{"compound": "Li2Sb", "space_group": "P-62m", "method": "GGA-PBEsol", "V/N [Å³/atom]": 19, "measured": "Li2Sb (P-62c): volume 19.83 Å³/atom (diffraction)"}
{"compound": "Rb2PdAs2", "space_group": "#63", "method": "r2SCAN+rVV10", "V/N [Å³/atom]": 30}
{"compound": "Sr2(CN2)F2", "space_group": "P-3m1", "method": "r2SCAN+rVV10", "V/N [Å³/atom]": 17}
{"compound": "K2PbH2S3", "space_group": "#1", "method": "r²SCAN", "V/N [Å³/atom]": 24}
{"compound": "LiMgPb", "space_group": "P-62m", "method": "r²SCAN", "V/N [Å³/atom]": 23}
{"compound": "CsBiO2", "space_group": "#15", "method": "r2SCAN+rVV10", "V/N [Å³/atom]": 23}
{"compound": "Cs2Sn2O3", "space_group": "#4", "method": "r²SCAN", "V/N [Å³/atom]": 26, "measured": "Cs2Sn2O3 (Pnma): volume 26.63 Å³/atom (diffraction)"}
{"compound": "BiAlO3", "space_group": "#38", "method": "r²SCAN", "V/N [Å³/atom]": 11}
{"compound": "Nb2O5", "space_group": "#59", "system": "nonmagnetic calculation", "method": "r2SCAN+rVV10", "V/N [Å³/atom]": 14, "measured": "Nb2O5 (C2/c): volume 11.91 Å³/atom (diffraction)"}
{"compound": "α-Al2O3", "space_group": "#167", "method": "r²SCAN", "V/N [Å³/atom]": 8, "measured": "volume 8.50 Å³/atom (diffraction)"}
{"compound": "Hg2WO4", "space_group": "#15", "method": "r2SCAN+rVV10", "V/N [Å³/atom]": 16}
{"compound": "PdCuBe3Al", "space_group": "#160", "method": "r²SCAN", "V/N [Å³/atom]": 10}
{"compound": "RaCuSF", "space_group": "#129", "method": "r2SCAN+rVV10", "V/N [Å³/atom]": 20}
{"compound": "Al3PS3", "space_group": "#25", "method": "optB86b-vdW", "V/N [Å³/atom]": 21}
{"compound": "AgMgF3", "space_group": "#167", "method": "r2SCAN+rVV10", "V/N [Å³/atom]": 12}
{"compound": "Y4Ge2C", "space_group": "#139", "method": "r²SCAN", "V/N [Å³/atom]": 24}
{"compound": "MgPtSi", "space_group": "#62", "method": "r²SCAN", "V/N [Å³/atom]": 16}
{"compound": "tetragonal BiOI", "space_group": "#129", "method": "r2SCAN+rVV10", "V/N [Å³/atom]": 25, "measured": "volume 24.34 Å³/atom (295 K, diffraction)"}
{"compound": "MgH2", "space_group": "#146", "method": "r²SCAN", "V/N [Å³/atom]": 11, "measured": "MgH2 (P42/mnm): volume 10.27 Å³/atom (diffraction)"}
{"compound": "MgCuAl2", "space_group": "#63", "method": "r²SCAN", "V/N [Å³/atom]": 16, "measured": "volume 16.55 Å³/atom (diffraction)"}
{"compound": "NaBe2F5", "space_group": "#5", "method": "r2SCAN+rVV10", "V/N [Å³/atom]": 12}
{"compound": "K2Cd2SnP", "space_group": "#51", "method": "r²SCAN", "V/N [Å³/atom]": 30}
{"compound": "CaZnSi", "space_group": "F-43m", "method": "r²SCAN", "V/N [Å³/atom]": 21}
{"compound": "CoVO4", "space_group": "#65", "method": "r²SCAN", "V/N [Å³/atom]": 9}